First-principles data

Within PBEsol, Ti<sub>5</sub>Nb [Cm] is found to have a net magnetization of 0.00 μB per atom.
Within r2SCAN, TlCu3S3 [Pm-3n] is found to have a net magnetization of 0.00 μB per atom.
Li<sub>2</sub>MnW<sub>2</sub>O<sub>8</sub> [P-1] was studied in r2SCAN+U, where its net magnetization equals 0.00 μB per atom.
ordered BeCdGe<sub>2</sub>Sb<sub>0.125</sub>P<sub>3.875</sub> [P1] was studied in r2SCANh, where its net magnetization equals 0.00 μB per atom.
Within r2SCAN+rVV10, AgZnB<sub>4</sub>C<sub>16</sub>N<sub>16</sub> [C2/m] (remark: the magnetic order is undecided) is found to have a net magnetization of 0.03 μB per atom.
Within HSE06, dolomite-type MnSn(BO<sub>3</sub>)<sub>2</sub> is found to have a net magnetization of 0.00 μB per atom. Measurements on MnSn(BO3)2 (R-3) find a saturation moment per atom of 0.502 μB (powder, in a saturating field, 1.8 K, saturation magnetization in fields up to 14 T).
MgAg<sub>5</sub>Hg<sub>2</sub> [Pbam] was studied in r2SCAN, where its net magnetization equals 0.00 μB per atom.
Within HSE06, YAlO3 [P63cm] is found to have a net magnetization of 0.00 μB per atom.